{"formula": "Y3FeAl5", "sg": "P-62m", "xc": "SevenNet-l3i5 (machine-learned potential)", "remark": "not the ground state", "c44 [GPa]": 47.23, "polycrystalline Poisson's ratio ν (Hill average)": 0.296, "longitudinal sound speed in the polycrystalline material [km/s]": 5.238, "polycrystalline transverse sound velocity [km/s]": 2.819, "Debye temperature from elastic constants [K]": 342.8}
{"formula": "Sc2PtPdGa2", "sg": "P-6m2", "xc": "SevenNet-l3i5 (machine-learned potential)", "c44 [GPa]": 12.52, "polycrystalline Poisson's ratio ν (Hill average)": 0.412, "longitudinal sound speed in the polycrystalline material [km/s]": 4.167, "polycrystalline transverse sound velocity [km/s]": 1.609, "Debye temperature from elastic constants [K]": 209.4}
{"formula": "rhombohedral AlLaO3", "sg": "R-3c", "xc": "r2SCAN", "remark": "doubtful: the cell is unstable against strain in DFT", "c44 [GPa]": 110.2, "polycrystalline Poisson's ratio ν (Hill average)": 0.315, "longitudinal sound speed in the polycrystalline material [km/s]": 6.962, "polycrystalline transverse sound velocity [km/s]": 3.620, "Debye temperature from elastic constants [K]": 544.3, "observed": "C44 = 121 GPa (Brillouin scattering and ultrasound)"}
{"formula": "LaCaNaBr6", "sg": "P3", "xc": "MACE-MPA-0 (machine-learned potential)", "c44 [GPa]": 17.75, "polycrystalline Poisson's ratio ν (Hill average)": 0.330, "longitudinal sound speed in the polycrystalline material [km/s]": 3.280, "polycrystalline transverse sound velocity [km/s]": 1.653, "Debye temperature from elastic constants [K]": 180.1}